DFT results

We ran hybrid DFT (HSE06) on LaRhSi2 (space group R-3m) (remark: doubtful: it includes the strain energy of another functional's geometry) and found that its formation energy is -1.07 eV per atom.
We ran hybrid DFT (HSE06) on BaSbAsO6 (space group P312) and found that its calculated smallest direct gap is 5.117 eV and its hole mass (harmonic mean over directions) is 2.802 m_e.
When SnGeSeTe (space group Pmc21) is calculated with rVV10, the mean electron effective mass is 0.25 electron masses.
When BaSF6 (space group C2) is calculated with DFT (PBEsol) (remark: doubtful), the mean electron effective mass is 2.40 electron masses.
We ran DFT (r2SCAN) on Cu3Co (space group Pmmm) and found that its net magnetic moment is 0.47 μB per atom.
When BaAgGaSn2 (space group I-4m2) is calculated with PET-MAD-S 1.6 (machine-learned potential), the volume is 27.3 Å³ per atom.
As measured, CoSn2 (I4/mcm) has a volume of 18.42 Å³/atom (diffraction). We ran DFT (PBEsol) on CoSn2 (space group Fm-3m) and found that its volume is 19.1 Å³ per atom.
We ran hybrid DFT (HSE06) on PdGa2 (space group I4/mcm) and found that its bulk modulus is 106 GPa.